Computed values

formula  space group  system  theory  remark  magnetic moment per atom [Bohr magnetons per atom]  measured
Fe2Co2N  P4/mmm  -  optB88-vdW  -  1.52  -
Li3Os3PdO8  R-3m  -  PBEsol  -  0.21  -
K2Co2F7  C2  -  r²SCAN  -  0.29  -
L10 FePt  P4/mmm  -  WC  -  1.60  net moment 1.7 μB/atom
FeNiCl4  Cmmm  -  r²SCAN  -  0.33  -
Sr2RhO4  I4/mmm  at 6 GPa  r²SCAN  -  0.16  -
Fe2TaNbO8  Imm2  -  HSE06  not the ground state  0.83  -
NaNiNO4  Pnma  -  PBE+U  -  0.29  -
CrVCN  P4/mmm  on the lattice of CrTiCN  LDA  -  0.15  -
VO2  Pmc21  on the lattice of MnO2  PBE  -  0.01  -
TiMoAl4  F222  -  LDA  -  0.00  -
Fe2Co3Ag3  P4mm  +0.75% uniaxial strain along [001]  r²SCAN+rVV10  -  1.42  -
rutile MoO2  P42/mnm  -  PBEsol  -  0.62  -
Fe2PBr  P3m1  -  rev-vdW-DF2  not the ground state  0.01  -
In3MnF6  P4/mnc  -  PBE+U  -  0.40  -
Co5AlSi2  Pbam  -  PBE  -  0.23  -
FeNiB2  Amm2  -  r²SCAN  -  0.35  -
MnNbAs2  P-3m1  +2% biaxial strain in the (0001) plane, other dimensions held  r²SCAN  -  0.86  -
TlCrSe2O8  C2/m  -  r²SCAN  -  0.25  -
FeGe2  Fmmm  -  RPBE  -  0.00  -
TmYAg2  Fm-3m  +1.5% biaxial strain in the (111) plane, other dimensions held  PBE  -  0.33  -
HfZrVN3  Imm2  +2% biaxial strain in the (001) plane, other dimensions held  PBEsol  -  0.23  -
Ti3VO8  P63mc  -  PBEsol  -  0.08  -
LiNiO2  P4/mmm  +1.5% biaxial strain in the (110) plane  PBE  -  0.04  -
CuNi  P-6m2  -  r²SCAN  doubtful  0.22  -
MgMn4O8  R-3m  -  LDA  -  0.77  -
TlInCr4O9  C2/m  -  PBE+U  -  0.73  -
Ti2CrPt  Fm-3m  on the lattice of Ti2MoPt  r²SCAN  -  0.00  -
AgCrSeTe  R3m  -  LDA  -  0.75  -
CoAgCuPd  P3m1  +1.6% biaxial strain in the (0001) plane  PBEsol  -  0.50  -
TiNi3  Pm-3m  on the lattice of FeNi3  PBEsol  -  0.00  -
Li2MnTa3O8  R3m  +1% uniaxial strain along [0001]  rSCAN  -  0.32  -